Simulation summary

TiAu4 [I4/m] was studied in r2SCAN, from the Fermi surface, where its average plasma frequency equals 2.79 eV.
tetragonal Y2Cu2In [#127] was studied in GGA-PBE, where its total magnetic moment per atom equals 0.0 μB per atom.
orthorhombic BaNiO2 [#63] was studied in r²SCAN, where its total magnetic moment per atom equals 0.0 μB per atom.
BaMgSnS4 [I-4] was studied in r²SCAN, where its conduction-band effective mass equals 0.80 m₀.
Within linear response in PBEsol, BaMo2P2 [Immm] is found to have an electron-phonon coupling constant λ of 0.28.
Within r²SCAN, ZrAl4C4 [P-3m1] is found to have a mean atomic volume of 12 A^3/atom.
tetragonal Cs2Sn2O3 [#139] (spin polarization neglected) was studied in r2SCAN+rVV10, where its formation energy equals -1.6 eV/atom.
orthorhombic SnBr2Cl4 [#21] was studied in GGA-PBE, where its D_calc equals 2.16 g/cm³, its energy relative to competing phases equals 18 meV/atom and its cohesive energy equals 2.35 eV/atom.
Within r2SCAN+rVV10, tetragonal Ta2Se [#129] is found to have a solar absorptivity of a planar surface of 45 %, a plasmonic quality factor −ε1/ε2 at 633 nm of 0.14, an optical reflectivity at a wavelength of 633 nm of 54 %, a light transmittance τv of a layer of thickness 10 nm under daylight illumination of 32 %, a difference in reflectivity between polarization directions at a wavelength of 633 nm of 10 points and a second-highest principal plasma energy divided by the highest of 1.
tetragonal Cs2CuCl7 [#139] was studied in the Bethe-Salpeter equation (on r2SCAN's bands), where its S1 exciton binding energy (BSE) equals 0.974 eV, its splitting between the lowest singlet and the lowest bright exciton equals 592 meV, its energy difference ΔE between the first non-dark singlet state and the lowest singlet state equals 592 meV, its total oscillator strength density of the lowest-lying bright exciton equals 1.88 per nm³, its polarization-maximized oscillator strength of the lowest bright excitonic transition equals 2.8 per nm³ and its singlet–triplet exchange splitting of the lowest exciton equals 268.3 meV.
orthorhombic Cs2CaSnO4 [#62] (temperature: 300) was studied in Boltzmann equation in r2SCAN, where its average κL (r2SCAN, 300 K) equals 0.84 W/(m·K), its minimum principal component of κph(300 K) from the BTE at the r²SCAN level equals 0.77 W/(m·K), its ratio of maximum to minimum directional lattice thermal conductivity at 300 K from the Boltzmann transport equation with the r2SCAN functional equals 1.20, its ⟨Γ/ω⟩ (phonon BTE, r2SCAN, 300 K) equals 5.9 % and its fractional contribution of intermode tunnelling to κph at T = 300 K from the phonon Boltzmann equation in r2SCAN equals 38 %.
tetragonal Sr3Tl2H2 [#139] (wavelength: 633, thickness: 10) was studied in r2SCAN+rVV10, from the optical spectrum, where its free-carrier plasma energy equals 4.53 eV.
Within GGA-PBEsol, cubic Sc3SnB [#221] is found to have a PBEsol orientation-averaged coefficient of linear thermal expansion α at 300 K in the full quasiharmonic approximation of 9.4 ppm/°C and a PBEsol percentage of the other modes' thermal expansion cancelled at 300 K by phonons that stiffen on expansion of 0.0 %.
Within r²SCAN, hexagonal KBa4Zn2Al3Sb [#187] is found to have a mean atomic volume of 32 A^3/atom.
CaF2 [Fm-3m] was studied in r2SCAN, harmonic, where its min. optical phonon freq. at Γ (DFT-r2SCAN, neg. if imag.) equals 262 cm⁻¹, its largest vibrational wavenumber at the Brillouin-zone centre (r2SCAN, LO shift omitted) equals 328 cm⁻¹, its minimum r2SCAN phonon frequency at cell-doubling zone-boundary points (negative if imaginary) equals 143 cm⁻¹, its max. imag. phonon freq. (r2SCAN, listed as negative, 0 if none) equals 0 cm⁻¹, its r²SCAN maximum phonon frequency ω_max equals 476 cm⁻¹ and its first moment of the normalized r2SCAN phonon density of states equals 259 cm⁻¹. As measured, CaF2 (Fm-3m) has a highest zone-centre phonon of 323 cm⁻¹ (fluorite, single crystal, 300 K, Raman spectroscopy).
Within HSE, PbFCl-type CaBrF [P4/nmm] is found to have a theoretical direct gap Eg^dir of 6.61 eV.
Within HSE, monoclinic zinc tellurite [#14] is found to have a theoretical direct gap Eg^dir of 4.94 eV.
orthorhombic strontium diiodide [#60] was studied in r2SCAN+rVV10, where its formation energy equals -1.9 eV/atom. As measured, SrI2 (Pbca) has a formation enthalpy of -135.5 kcal/mol (298 K).
Within r²SCAN, Sc2Rh6P [Fm-3m] is found to have a mean atomic volume of 15 A^3/atom.
PtZrSe4 [P-3m1] was studied in HSE, where its theoretical direct gap Eg^dir equals 1.41 eV.
orthorhombic vanadium monohydride [#66] was studied in r²SCAN, where its maximum local magnetic moment equals 1.12 Bohr magnetons, its net magnetization equals 0.00 T, its spin polarization ratio at the Fermi energy (absolute value) equals 0.0 % and its ferromagnetic stabilization energy relative to the lowest competing magnetic order equals -76 meV per magnetic atom.
tetragonal Nb4NiP [#124] was studied in r2SCAN+rVV10, where its total magnetic moment per atom equals 0.0 μB per atom.
Within r²SCAN, tetragonal SrGa7 [#123] is found to have a total magnetic moment per atom of 0.0 μB per atom.
Within r2SCAN+rVV10, rock-salt BaSe [Fm-3m] is found to have a D_calc of 4.98 g/cm³, an energy relative to competing phases of -340 meV/atom and a cohesive energy of 4.86 eV/atom. As measured, BaSe (Fm-3m) has a density of 5.02 g/cm³ (cubic, 298 K) and a cohesive energy of 186 kcal/mol, or 4.03 eV per atom (six-coordinate structure).